Calculated properties

Compound & Space group & System & expt. & Theory & Remark & Result \\
\hline
Ru2NiCuAl2 & P4mm & neutral Al vacancy (14-fold site), 24-atom cell, from the pure elements & - & PBEsol & - & ΔEf 3.95 eV \\
BaLaNi2As2 & P-3m1 & Sb substituting for As, 1 in 8 & - & r2SCAN & - & near-Fermi-level density of states (DOS, window half-width ≈ 0.4 eV) 0.609 states/eV per atom \\
tetragonal SrCuF4 & I4/mcm, #140 & neutral V_Sr, pure-element reservoirs, 24-atom supercell & - & SevenNet-l3i5 (machine-learned potential) & - & ΔEf 10.22 eV \\
orthorhombic YCo2Ga2 & Cmme, #67 & Zr_Y, 1 of 6 replaced & - & r2SCAN+SOC & - & near-Fermi-level density of states (DOS, window half-width ≈ 0.4 eV) 0.672 states/eV per atom \\
hexagonal Nb4B2SnP & P-6m2, #187 & neutral Sn_i, pure-element reservoirs, 32-atom supercell & - & r2SCAN & - & ΔEf 7.19 eV \\
CaTlSCl & R3m & sheet, 1 layer & - & optB88-vdW & doubtful & E_vac − E_VBM 7.26 eV \\
monoclinic NiNb2S6 & C2/m, #12 & 2D sheet, 2 ML & - & rVV10 & - & cleavage energy Ecl 0.45 J/m2 \\
orthorhombic WTiC2 & Pmm2, #25 & neutral Ti_W, pure-element reservoirs, 32-atom supercell & - & HSE06 & doubtful: it includes the strain energy of another functional's geometry & ΔEf -0.55 eV \\
orthorhombic TlI3 & Pnma, #62 & (001) face, 9.6 Å thin film & - & PBEsol & - & E_surf 0.09 J/m2 \\
monoclinic ordered In0.125Ga0.875P0.125Sb0.875 & Cm, #8 & neutral V_Sb (site 3 of 7), periodic cell with 32 atoms & - & HSE06 & - & calculated HOMO-LUMO gap 0.000 eV \\
tetragonal CeNbO4 & I4_1/a, #88 & - & CeNbO4 (monoclinic fergusonite, C2/c): band gap 3.25 eV (powder, 300 K, diffuse reflectance) & r2SCAN & - & calculated VBM–CBM gap 0.00 eV \\
trigonal ordered SnS1.5Te0.5 & P3m1, #156 & neutral Sn_i, pure-element reservoirs, 24-atom supercell & - & PBEsol & doubtful: it includes the strain energy of another functional's geometry & ΔEf -0.39 eV \\
tetragonal TaNbIn & I4mm, #107 & (100) face, 6.9 Å thin film & - & N12 & - & work function φ 3.29 eV \\
monoclinic K2HgCl4 & C2/m, #12 & (010) face, 8.3 Å thin film & - & r2SCAN & - & calculated VBM–CBM gap 3.42 eV \\
rhombohedral GdCuO2 & R-3m, #166 & (11-20) face, 3.6 Å thin film & - & SevenNet-l3i5 (machine-learned potential) & - & E_surf 0.71 J/m2 \\
orthorhombic BiMnO3 & Pnma, #62 & (001) face, 5.4 Å thin film & bulk BiMnO3 (monoclinic distorted perovskite, C2/c): band gap 0.9 eV (powder, soft X-ray emission and absorption) & HSE06 & - & calculated VBM–CBM gap 1.87 eV \\
monoclinic Rb5TlCl2Br4 & Cm, #8 & - & - & r2SCAN+SOC & doubtful: it includes the strain energy of another functional's geometry & mixing enthalpy with respect to P-3m1 Tl3ClBr2 and P-3m1 Rb3ClBr2 1.634 meV atom⁻¹ \\
monoclinic NbWS2Se2 & C2/m, #12 & - & - & mTASK & - & near-Fermi-level density of states (DOS, window half-width ≈ 0.4 eV) 0.399 states/eV per atom \\
cubic LaCu4Ga & F-43m, #216 & Zn_Cu, 1 of 16 replaced & - & PBEsol & - & ΔE_sub 0.19 eV \\
monoclinic VPdTe4 & Cm, #8 & 2D sheet, 2 ML & - & MS0 & - & total magnetic moment per atom 0.19 μB per atom \\
rhombohedral Y2NO & R-3m, #166 & (11-20) face, 10.2 Å thin film & - & HISS & doubtful: it includes the strain energy of another functional's geometry & E_surf 1.88 J/m2 \\
trigonal Rb2NaMnH6 & P-3m1, #164 & (11-20) face, 11.9 Å thin film & - & HISS & doubtful: the result may have an error that comes from the set-up or the analysis & maximum local spin moment 1.764 μ_B \\
YAgTeSe & P2/m & - & - & r2SCAN & - & atomic volume 26.9 Å3/atom \\
monoclinic Ba2In2O5 & C2/c, #15 & neutral V_Ba (site 2 of 2), pure-element reservoirs, 36-atom supercell & - & r2SCAN & - & ΔEf 8.93 eV \\
monoclinic Mo2Ru3Si3Ge2 & P2/m, #10 & neutral V_Mo, pure-element reservoirs, 30-atom supercell & - & HSE06 & doubtful: it includes the strain energy of another functional's geometry & ΔEf 0.25 eV \\
Cd2Zn3SSe4 & R3m & Ga substituting for Cd (next to 3 S and 1 Se), 1 in 8 & - & PBEsol & doubtful & ΔE_sub 0.89 eV \\
trigonal Na3InCl6 & P-31c, #163 & Te_Cl, 1 of 24 replaced & - & vdW-DF2 & - & total magnetization of the cell 1 μ_B; maximum local spin moment 0.437 μ_B \\
tetragonal Zr5Rh4Cu & P4/mmm, #123 & (110) face, 4.6 Å thin film & - & r2SCAN+SOC & - & near-Fermi-level density of states (DOS, window half-width ≈ 0.2 eV) 0.797 states/eV per atom \\
orthorhombic TiZrCoSi2 & F222, #22 & - & - & r2SCAN & - & volumetric mass density 5.492 g/cm3; mean nearest-neighbour distance 2.480 Å; mean separation ⟨d⟩ between titanium and its 8 closest neighbors 2.555 Å \\
rhombohedral ZnWF6 & R-3, #148 & Fe_W, 1 of 4 replaced & - & r2SCAN & - & unit-cell parameter a 5.094 Å; unit-cell edge length c 13.96 Å; average distance from the impurity site to the 6 nearest atoms 1.951 Å; ΔV/V (per-atom volumes) 1.439 % \\
cubic La2O3 & Ia-3, #206 & - & La2O3 (P-3m1): formation enthalpy -430.5 kcal/mol (298 K) & mBEEF & doubtful: it includes the strain energy of another functional's geometry & formation enthalpy -3.80 eV atom⁻¹ \\
tetragonal CaMnFeSi2 & I-4m2, #119 & - & - & HISS & - & near-Fermi-level density of states (DOS, window half-width ≈ 0.2 eV) 0.373 states/eV per atom; DOS spin polarization near EF -9.54 %; maximum local spin moment 3.785 μ_B \\